DFT results

Formula  Symmetry  expt.  Functional  Remark  Result
CoRhSe4  P2/m, no. 10  -  r2SCAN  -  atomic volume 18.5 Å^3/atom
WNiSi  Imma, no. 74  -  r2SCAN  -  net magnetic moment μ 0.00 μB/atom
La3HfAs5  P63/mcm, no. 193  -  r2SCAN  -  E_form -1.47 eV/atom
MgP4  P21/c, no. 14  volume = 19.46 Å³/atom (diffraction)  r2SCAN+rVV10  -  atomic volume 19.5 Å^3/atom
Gd6CoTe2  P-62m, no. 189  -  r2SCAN  -  E_form -0.72 eV/atom
β-SrCN2  R-3m, no. 166  -  PBE  -  crystallographic density Dx 3.02 g/cc; ΔE vs. competing phases -401 meV/atom; crystal binding energy relative to isolated atoms 5.85 eV/atom
Ra3BiO3Br3  Pnma, no. 62  -  r2SCAN+rVV10  -  atomic volume 29.1 Å^3/atom
K2Mg(SeO3)2  R-3m, no. 166  -  r2SCAN+rVV10  -  bulk modulus K 62 GPa
SrGaGeH  P3m1, no. 156  -  HSE06 with spin-orbit coupling  -  calculated band gap 0.95 eV
Cs3CrF5  P4/mmm, no. 123  -  r2SCAN+U  the magnetic order is undecided  largest local moment 3.15 μ_B; saturation magnetization 0.24 T; energetic preference for ferromagnetism over the lowest-lying alternative ordering 0.0 meV per magnetic atom
K2LiYP2  P-4m2, no. 115  -  r2SCANh  -  atomic volume 26.9 Å^3/atom
Mn4TlP3  P4/mmm, no. 123  -  r2SCAN  -  atomic volume 19.7 Å^3/atom
TlNp2O6  P4bm, no. 100  -  r2SCAN  the magnetic order is undecided  largest local moment 1.62 μ_B; saturation magnetization 0.00 T; energetic preference for ferromagnetism over the lowest-lying alternative ordering -0.1 meV per magnetic atom
Sc5Mg  R-3m, no. 166  -  r2SCAN  -  crystallographic density Dx 2.79 g/cc; ΔE vs. competing phases 48 meV/atom; crystal binding energy relative to isolated atoms 3.61 eV/atom; DOS at the Fermi level 1.07 per eV per atom
Zr3ZnN  Cmcm, no. 63  -  r2SCAN  -  bulk modulus K 141 GPa
USb2O6  C2/m, no. 12  volume = 14.96 Å³/atom (diffraction)  PBE  -  atomic volume 16.3 Å^3/atom
RhPb  P-62m, no. 189  -  r2SCAN  -  net magnetic moment μ 0.00 μB/atom
Mn2FeBe3  R-3m  -  r2SCAN  -  net magnetic moment μ 0.00 μB/atom
Li3VS4  P-43m  -  the RPA on the volume (on PBEsol's orbitals)  -  V0 (RPA) 25.50 Å^3/atom
SrIn2Se4  Cccm, no. 66  -  HSE06  -  calculated direct band gap 2.73 eV
WMo2O6  P-31m, no. 162  -  r2SCAN  -  calculated band gap 0.11 eV
BaNiO2  Pmmm  -  r2SCAN+U  -  crystallographic density Dx 6.15 g/cc; ΔE vs. competing phases 176 meV/atom
YRh2Sn  Fm-3m, no. 225  -  r2SCAN  -  E_form -0.81 eV/atom
ZrB  Cmcm, no. 63  ZrB (NaCl type, Fm-3m): density = 6.5 g/cm³  r2SCAN  -  crystallographic density Dx 6.26 g/cc; crystal binding energy relative to isolated atoms 6.67 eV/atom; DOS at the Fermi level 0.57 per eV per atom